DFT results

According to PBE, orthorhombic Nb3WSi8 (Immm) has a theoretical band gap of 0.00 eV. According to PBE, orthorhombic MnFe2CoNi8 (Pmm2) (-1.2% uniaxial strain along [010]) has a longest distance from Co to its first shell of neighbours of 2.549 Å and a mean transverse strain of 0.433 %. At the HSE06 level, a 2D form of PbP shows a theoretical band gap of 1.13 eV. At the revPBE+D3(BJ) level, trigonal Al3P2As (P3m1) shows an electron effective mass of 0.32 m_e. At the PBE0@PBE level, monoclinic ZrSn3S8 (C2/m) (+1% uniaxial strain along [010], other dimensions held) (remark: doubtful: the k-points may have missed a band edge, or a crossing of bands) shows a theoretical band gap of 1.57 eV. According to PBE, orthorhombic HfWO4 (Cmmm) (-3% uniaxial strain along [001]) has a volume of 12.1 Å³/atom. At the GFN1-xTB (tight binding) level, tetragonal InGa2As3 (I-4m2) shows a volume of 24.5 Å³/atom. According to PET-OMAD-S (machine-learned potential), a 2D form of ZrSnSe3Te (-1.5% biaxial strain in its plane) has a lowest optical phonon at the zone centre (negative if imaginary) of 40.87 cm⁻¹. At the PET-MAD-S 1.6 (machine-learned potential) level, Cd3Hg3Se2Te4 (P3m1) shows a bulk modulus of 41 GPa. At the r²SCAN level, monoclinic ordered Hf0.375Ti0.625N (P2/m) (+2% biaxial strain in the (001) plane) shows a theoretical band gap of 0.00 eV. According to SevenNet-0 (machine-learned potential), trigonal ordered Sc0.5Al0.5N (P3m1) (at 4 GPa) has a volume of 12.2 Å³/atom. According to LAK, cubic GeTiO3 (Pm-3m) has a theoretical band gap of 2.44 eV. According to HSE06@PBE, monoclinic SnPbGeSi3N8 (Pm) has a theoretical smallest direct gap of 2.310 eV. At the SevenNet-0 (machine-learned potential) level, orthorhombic MnS (Cmc2_1) (+0.5% uniaxial strain along [001]) (remark: doubtful) shows an energy relative to the unstrained cell of 0.070 meV/atom and a uniaxial stress, positive in tension of 0.204 GPa. According to LDA, zinc blende ZnS (F-43m) (-1% biaxial strain in the (001) plane) (remark: without LO-TO splitting) has a highest zone-center phonon of 298 cm-1. Measurements on unstrained ZnS (F-43m) find a highest zone-centre phonon of 277 cm⁻¹ (Raman scattering at room temperature). According to PBE, GaYO3 (R-3c) has a volume of 11.3 Å³/atom. According to PBE0@PBE, PbSnCl4 (R-3m) (-2.4% biaxial strain in the (11-20) plane) has a theoretical smallest direct gap of 4.753 eV. At the PBEsol+D3(BJ) level, GaAs (-1.5% biaxial strain in the (110) plane) shows a volume of 21.6 Å³/atom. In experiments on unstrained GaAs (F-43m), the volume is 22.59 Å³/atom (diffraction). According to PBEsol, monoclinic ordered Zr2AlSb0.5P0.5 (Pm) (+1.5% biaxial strain in the (001) plane) has a volume of 19.4 Å³/atom. At the PBE+U level, monoclinic GdPt4P6 (C2/c) shows a lattice constant a of 8.201 Å, a lattice constant b of 8.112 Å, a lattice constant c of 11.51 Å and a β of the conventional cell of 90.70 °. According to SevenNet-l3i5+D3(BJ) (machine-learned potential), rhombohedral LiAgSbNbO6 (R3) has a formation energy of -1.74 eV/atom. According to HSE06, hexagonal ordered In0.5Ga0.5S (P-6m2) (at 1.5 GPa) has a theoretical smallest direct gap of 1.975 eV. At the r²SCAN level, SiGe (P-6m2) (-0.8% biaxial strain in the (0001) plane) (remark: doubtful) shows a mean electronic relative permittivity of 12.69. According to PBE, orthorhombic Ba2Sn3 (Immm) has a volume of 37.5 Å³/atom. At the PBE level, orthorhombic HfSi2O6 (C222) (+2.4% shear strain between [100] and [001]) (remark: doubtful) shows a hole mass (harmonic mean over directions) of 1.991 m_e. At the PET-OMAD-S (machine-learned potential) level, rhombohedral ordered In0.75Ga0.25P0.5As0.5 (R3m) shows a bulk modulus of 61 GPa. According to SevenNet-l3i5 (machine-learned potential), Ta3NbC4 (Pm-3m) (+0.8% biaxial strain in the (001) plane) has a volume of 11.4 Å³/atom. According to r²SCAN, 211 MAX phase V2AlC (+2.4% uniaxial strain along [11-20], other dimensions held) has a mean distance to the nearest neighbour of 2.193 Å, a shortest distance from Al to its first shell of neighbours of 2.742 Å and a longest distance from Al to its first shell of neighbours of 2.955 Å. According to LDA, tetragonal PdNi9Al2 (P4/mmm) (-1% biaxial strain in the (001) plane) has a density of states within about 0.4 eV of the Fermi level of 1.180 states/eV per atom, a spin polarisation near the Fermi level of -26.82 % and a largest spin moment on one atom of 0.424 μB. According to GW (G₀W₀@PBE), tetragonal ScTaO4 (P-4m2) has a theoretical band gap of 3.96 eV. At the rSCAN level, tetragonal MnAu2 (I4/mmm) (+2.4% biaxial strain in the (001) plane) shows a magnetic moment of 1.41 μB/atom. As measured, unstrained MnAu2 (tetragonal, I4/mmm) has a saturation moment per atom of 1.13 μB (in a saturating field, field-induced ferromagnetic state, fields up to 300 kOe, pulsed-field magnetization). According to optB88-vdW, monoclinic GeCSi6 (Cm) (-3.6% biaxial strain in the (100) plane) has a volume of 17.9 Å³/atom.